Computed values

formula & symmetry & case & lab value & theory & result \\
\hline
Sc6WN8 & Fm-3m & - & - & DFT (LDA) & net moment 0.00 μB/atom \\
V4TcRu & Cmmm, no. 65 & - & - & DFT-r2SCAN & volume 13.3 Å³/atom \\
MgHfN2 & R-3m & - & - & HSE06 with spin-orbit coupling where it matters, at 300 K & density-of-states mass of the holes in HSE06 0.79 mₑ \\
Li3In2AlTe6 & I-42d, no. 122 & - & - & DFT-HSE06 & calculated least direct gap 2.55 eV; calculated band gap with spin-orbit coupling 2.27 eV \\
Sr2AgAsTe & P63/mmc, no. 194 & neutral Te vacancy & - & r²SCAN+rVV10 & change of the net moment by a vacancy 0.00 μB \\
GeSb2Te & R3m & - & - & r²SCAN+rVV10 & shear modulus 21 GPa; Young's modulus 50 GPa \\
Ni3Ga2Al (106) & P1, no. 1 & spin-unpolarized & - & DFT-r2SCAN & surface energy 1.76 J/m2 \\
CsNi20Sn4Te8 & P4/mmm & - & - & r²SCAN+rVV10 & energy of formation -0.24 eV/atom \\
BaCuN & C2/c, no. 15 & - & volume 20.67 Å³/atom (diffraction) & DFT-r2SCAN & volume 20.6 Å³/atom \\
Cd3Te2Cl2 & Amm2, no. 38 & - & - & r²SCAN+rVV10 & density 4.85 g/cm³; energy above competing phases 86 meV/atom; cohesive energy 2.46 eV/atom \\
Cu2Ge3Te2I4 & P-3m1 & - & - & HSE06 with spin-orbit coupling & calculated band gap 0.99 eV \\
Nb2Ge & Pnma, no. 62 & - & - & DFT-PBEsol & bulk modulus 193 GPa \\